Calculated properties

We ran mBEEF on Tl2AgSb (space group Amm2) and found that its DOS within ~0.2 eV of E$_F$ is 0.315 states/eV per atom and its Fermi velocity averaged over the Fermi surface is 7.827 10⁵ m/s.
When As$_2$Bi$_4$O$_3$ (space group P$\bar{3}$m1) is calculated with HISS, the theoretical smallest valence-to-conduction band gap at the same k-point is 1.290 eV.
When C$_4$SiTa$_2$V (space group R3m) is calculated with r2SCAN, the average volume per atom is 10 Å³ per atom.
We ran PET-OMat-S (machine-learned potential) on Zn4SnTe5 (space group Imm2) and found that its average volume per atom is 32 Å³ per atom.
We ran PBEsol on Pd$_2$Si (space group I4/mmm) ([100]–[001] shear strain: +1.12%) and found that its DOS within ~0.2 eV of E$_F$ is 0.351 states/eV per atom, its strain energy E$_s$ is 0.387 meV/atom and its stress in shear is 0.798 GPa.
When BaSe$_3$Y$_2$ (space group P$\bar{3}$m1) (ordered P$\bar{3}$m1 structure) is calculated with LDA (remark: doubtful: it includes the strain energy of another functional's geometry), the total-energy difference E − E(ordered C2/m) is 21.81 meV/atom.
We ran SCAN+rVV10 on KN$_2$V (space group Fd$\bar{3}$m) and found that its average volume per atom is 17 Å³ per atom.
We ran PET-OMAD-S (machine-learned potential) on Rh2In2Sn (space group P-3m1) and found that its incompressibility is 124 GPa.
We ran PBEsol on Cr$_2$N$_5$VZr$_2$ (space group R3m) and found that its net magnetic moment μ is 0.4 μ_B/atom.
We ran PBEsol on Ga$_6$Mn$_5$ (space group Immm) and found that its DOS within ~0.4 eV of E$_F$ is 0.671 states/eV per atom, its spin polarization near the Fermi level is -36.02 % and its largest local spin magnetic moment μ$_{spin}$ is 2.457 μB.
When N$_2$Sc$_3$Y (space group P6$_3$/mmc) (ε$_{biax}$ = +2.4% in the (0001) plane, all other strains zero) is calculated with r2SCAN, the DOS within ~0.4 eV of E$_F$ is 0.778 states/eV per atom, the strain energy E$_s$ is 16.04 meV/atom and the mean in-plane stress σ$_∥$ (positive = tensile) is 6.100 GPa.
We ran MS1 on PdSn$_4$ (space group Ccce) (+2% [100] uniaxial strain) (remark: doubtful) and found that its DOS within ~0.2 eV of E$_F$ is 0.388 states/eV per atom.
We ran PET-MAD-S 1.6 (machine-learned potential) on V5PtC2 (space group Immm) and found that its G$_H$ is 101.2 GPa, its aggregate Young's modulus Y (VRH) is 265.4 GPa, its Poisson's ratio (Voigt–Reuss–Hill average) is 0.311, its polycrystalline longitudinal elastic wave velocity v$_l$ is 6.552 km/s, its v$_t$ (polycrystal) is 3.431 km/s and its Debye temperature from elastic constants is 507.1 K.
When FeHfMnRh (space group P$\bar{4}$2m) is calculated with PBEsol, the unit-cell edge length a is 6.135 Å, the c-axis lattice parameter is 5.978 Å, the theoretical density is 11.58 g/cc and the average nearest-neighbor distance is 2.605 Å.
We ran HSE06 on Ba$_2$HfSe$_4$ (space group P2$_1$/m) and found that its unit-cell edge length a is 7.468 Å, its lattice parameter b is 7.302 Å, its c-axis lattice parameter is 9.164 Å, its theoretical density is 5.391 g/cc, its average nearest-neighbor distance is 2.712 Å and its conventional unit cell angle β is 108.6 degrees.
When CH$_3$N$_3$O$_2$S (space group P$\bar{1}$) (uniaxial strain ∥ [001]: +3%, transverse dimensions constant) is calculated with DD-r2SCANH, the theoretical band gap is 8.4 eV.
When O$_4$SiTi (space group Cmmm) is calculated with rigid-ion Morse (force field), the incompressibility is 268 GPa.
We ran MACE-MPA-0 (machine-learned potential) on Br$_3$InMg (space group Pnma) and found that its heat of formation is -1.3 eV atom⁻¹.
We ran SCAN+rVV10 on AuCaCdLa (space group F$\bar{4}$3m) and found that its average volume per atom is 26 Å³ per atom.
When CuMn$_4$V$_5$ (space group P4/mmm) (pressure: 6 GPa) is calculated with r2SCAN, the unit-cell edge length a is 2.848 Å, the c-axis lattice parameter is 14.26 Å, the theoretical density is 7.721 g/cc, the average nearest-neighbor distance is 2.452 Å, the min. Cu–1NN distance is 2.526 Å and the longest Cu bond length in the first coordination shell is 2.876 Å.
When SeSn$_3$Te$_5$ (space group P3m1) is calculated with HSE06+D3(BJ), the DOS within ~0.2 eV of E$_F$ is 0.437 states/eV per atom.
When Ca$_2$MgRh$_2$ (space group Immm) is calculated with PET-OMat-S (machine-learned potential), the average volume per atom is 22 Å³ per atom.
We ran r2SCAN on AuBa$_2$Ir (space group R3m) (biaxially strained by +1.2% in the (0001) plane) and found that its average volume per atom is 40 Å³ per atom.
We ran SevenNet-0 (machine-learned potential) on Co$_4$PtRh$_3$ (space group Pmm2) and found that its heat of formation is 0.0 eV atom⁻¹.
We ran HSE12 on AlOZr$_3$ (space group Cmcm) (ε$_{biax}$ = +1.5% in the (001) plane, all other strains zero) and found that its theoretical band gap is 0.0 eV.
We ran WC on AgAu$_4$Pd (space group F$\bar{4}$3m) and found that its theoretical band gap is 0.0 eV.
We ran HSE06 on Hf$_2$S (space group P6$_3$/mmc) and found that its DOS within ~0.2 eV of E$_F$ is 0.319 states/eV per atom.
When Mo$_4$Ti$_3$ (space group I4/mmm) (pressure: 2.5 GPa) is calculated with HSE06, the average volume per atom is 16 Å³ per atom.
We ran SevenNet-l3i5 (machine-learned potential) on CoIrNb$_2$Pt$_8$ (space group P$\bar{4}$m2) (remark: without LO-TO splitting) and found that its highest optical phonon frequency at Γ is 304 1/cm.
We ran r2SCAN on Li4FeAs2 (space group Immm) and found that its DOS within ~0.2 eV of E$_F$ is 0.558 states/eV per atom, its spin polarization near the Fermi level is -51.66 %, its largest local spin magnetic moment μ$_{spin}$ is 3.188 μB and its local orbital moment on the most magnetic species is 0.051 μB.
We ran OFR2 on MoReIrGe (space group F-43m) and found that its theoretical band gap is 0.0 eV.
When Ti (space group R-3m) (-1.6% uniaxial strain along [1-100]) is calculated with PBEsol, the theoretical band gap is 0.0 eV. As measured, unstrained Ti (P63/mmc) has a band gap of 0 eV (a metal, no gap).